When Mo4Cr2Ta3 (P-3m1, trigonal) (+0.75% [1-100] uniaxial strain) is calculated with HSE, the calculated bandgap energy is 0.00 eV.
When L12 Pt3Ti (Pm-3m, cubic) (+1% strain along [001], no Poisson relaxation) is calculated with MEAM (force field), the strain energy is 1.543 meV atom⁻¹ and the σ_uniaxial (tensile > 0) is 3.198 GPa.
When C2H12B2N2 (P21/c, monoclinic) is calculated with DFT-LDA, the calculated direct band gap is 6.021 eV.
When Cu5Co (P4/mmm, tetragonal) is calculated with GGA-PBEsol, the average volume per atom is 11.2 Å^3/atom.
We ran B1WC on FeOCl (P2/c) (on the lattice of FeOBr) and found that its net spin moment is 0.00 Bohr magnetons per atom.
We ran r2SCAN+rVV10 on Hf4PtSe6Te4 (P3m1) and found that its ΔE_f is -1.14 eV per atom.
We ran GGA-PBEsol on WNi4 (I4/m) (-3% biaxial strain in the (110) plane) and found that its average volume per atom is 10.9 Å^3/atom. Experimentally, unstrained WNi4 (I4/m) has a volume of 11.67 Å³/atom (diffraction).
When Bi2TiHf3As2 (P-3m1, trigonal) (P-3m1 site ordering, fraction of unlike pairs = 0%) is calculated with vdW-DF3-opt1 (remark: doubtful: it includes the strain energy of another functional's geometry), the energy per atom referenced to the P3m1 atomic arrangement is 3.372 meV atom⁻¹.
When InGa2PAs2 (P3m1, trigonal) ((0001) in-plane biaxial strain of -1.5%) is calculated with r²SCAN, the strain energy is 5.542 meV atom⁻¹ and the avg. in-plane stress (+ = tension) is -2.481 GPa.
When MoO3-II (P21/m) (-1.5% biaxial strain in the (001) plane) is calculated with r2SCAN+rVV10, the average volume per atom is 12.2 Å^3/atom. Measurements on unstrained MoO3 (Pnma) find a volume of 12.68 Å³/atom (diffraction).
We ran rVV10 on C26H12Br4FeO2S12 (C2/c, monoclinic) and found that its net spin moment is 0.09 Bohr magnetons per atom.
We ran GGA-PBEsol on Pb2GeO4 (P21/c) and found that its m_h* (harmonic average over directions) is 1.736 m0.
We ran PBEsol+DMFT on VMo2Se2Te4 (P3m1, trigonal) ((0001) in-plane biaxial strain of +1%) and found that its calculated bandgap energy is 0.00 eV.
When PdZr2Si2 (Immm, orthorhombic) is calculated with SOGGA, the calculated bandgap energy is 0.00 eV.
We ran HSE on iridium dinitride (P21/c, monoclinic) ((100) in-plane biaxial strain of -2.25%) (remark: doubtful: two programs disagree under PBEsol) and found that its strain energy is 31.22 meV atom⁻¹.
We ran HSE on CuSrSe2 (Cmcm, orthorhombic) ((001) in-plane biaxial strain of -1.2%) and found that its calculated bandgap energy is 0.00 eV.
We ran HSE on HfMnCoSn (F-43m) and found that its average volume per atom is 14.8 Å^3/atom.
When BaSrCa2Bi2O (I4mm) (on the lattice of BaSrCa2Sb2O) is calculated with HSE, the calculated bandgap energy is 1.13 eV.
When Ni3Pd (I4/mmm, tetragonal) is calculated with PBEsol+DMFT, the calculated bandgap energy is 0.00 eV.
When Pt2Mo (Immm, orthorhombic) is calculated with r²SCAN, the average volume per atom is 15.1 Å^3/atom. Measurements on Pt2Mo (Immm) find a volume of 15.06 Å³/atom (diffraction).
When Sn3SeTe2 (I4/mmm) is calculated with GGA-PBEsol, the lowest optical phonon frequency at Γ (imaginary shown as negative) is -43.27 cm^-1.
We ran DFT-LDA on NiCoMnV (Pmmm, orthorhombic) and found that its bulk modulus B is 267 GPa.
When Zr3Ba4Se10 (I4/mmm, tetragonal) is calculated with r2SCAN+D3(BJ), the ΔE_f is -1.96 eV per atom.
We ran PET-OMAD-S (machine-learned potential) on SnGaPt4Y4 (P4/mnc, tetragonal) and found that its bulk modulus B is 104 GPa.